Ti2Nb4CN5 [P1], O substituting for N (site 1 of 5), 1 in 15 by r2SCAN => a-axis length 4.380 Å, lattice parameter b 5.351 Å, c 6.202 Å, avg. dopant–NN distance (6 neighbors) 2.335 Å, volumetric strain based on volume per atom 0.349 %
MgCdSTe [I2₁2₁2₁, orthorhombic], As-on-S substitution (As_S), 1 of 8 replaced by r2SCAN => a-axis length 6.212 Å, lattice parameter b 6.212 Å, c 12.07 Å, avg. dopant–NN distance (4 neighbors) 2.637 Å, volumetric strain based on volume per atom 0.934 %
NbNi2Al [P4/mmm] by r2SCAN => a-axis length 2.771 Å, c 6.695 Å, mass density 7.668 g/cm3, nearest-neighbor distance averaged over all atoms 2.513 Å, minimum distance between any two atoms 2.444 Å
AgAl [P21/m] by r2SCAN => a-axis length 6.662 Å, lattice parameter b 3.011 Å, c 6.738 Å, mass density 6.652 g/cm3, nearest-neighbor distance averaged over all atoms 2.683 Å, interaxial angle β in the conventional cell 95.08 deg
Hf₅Co₂Pt intermetallic [Fmmm, orthorhombic], Pd-on-Pt substitution (Pd_Pt), 1 of 4 replaced by r2SCAN => a-axis length 9.047 Å, lattice parameter b 9.768 Å, c 13.01 Å, avg. dopant–NN distance (10 neighbors) 2.942 Å, volumetric strain based on volume per atom 0.003 %
La₂Cu₄AlSn₃ intermetallic [P4̄m2, tetragonal] by r2SCAN => a-axis length 4.387 Å, c 10.73 Å
beta-tungsten monoboride [Cmcm, orthorhombic] by r2SCAN => a-axis length 3.161 Å, lattice parameter b 8.455 Å, c 3.096 Å; vs measured: a = 3.135, b = 8.454, c = 3.066 Å (on the paper's own axes)
Fe3Al [I4/mmm] by PBEsol => a-axis length 3.987 Å, c 11.40 Å
CrMn₂Co intermetallic [Fm3̄m, cubic], Zn-on-Co substitution (Zn_Co), 1 of 8 replaced by r2SCAN (remark: doubtful) => a-axis length 5.910 Å, avg. dopant–NN distance (8 neighbors) 2.595 Å, volumetric strain based on volume per atom 1.527 %
C14 Laves phase GdOs₂ by PBEsol => a-axis length 5.257 Å, c 8.866 Å, mass density 16.83 g/cm3, nearest-neighbor distance averaged over all atoms 2.765 Å, minimum distance between any two atoms 2.569 Å; vs measured: a = 5.319, c = 8.838 Å
zinc metasilicate ilmenite, Mg-on-Zn substitution (Mg_Zn), 1 of 14 replaced by HSE06 => a-axis length 4.742 Å, c 13.80 Å, avg. dopant–NN distance (3 neighbors) 2.002 Å, volumetric strain based on volume per atom -0.181 %
nickel silicide Ni₈Si [I4/mmm, tetragonal], Fe-on-Ni substitution (Fe_Ni) (next to 11 Ni and 1 Si), 1 of 24 replaced by PBEsol => a-axis length 7.338 Å, c 3.471 Å, avg. dopant–NN distance (12 neighbors) 2.450 Å, volumetric strain based on volume per atom 0.393 %
Al₃PAsSb [C222, orthorhombic] by HSE06 => a-axis length 5.772 Å, lattice parameter b 17.31 Å, c 5.773 Å
Cu₇Zn intermetallic [Fm3̄m, cubic] by r2SCAN => a-axis length 7.200 Å
yttrium ruthenium gallium boride YRu₂Ga₂B [P4/mmm, tetragonal] by r2SCAN => a-axis length 4.158 Å, c 5.410 Å
HfSnPt2Se8 [P2/m] by r2SCAN+D3(BJ) => a-axis length 6.385 Å, lattice parameter b 3.757 Å, c 11.86 Å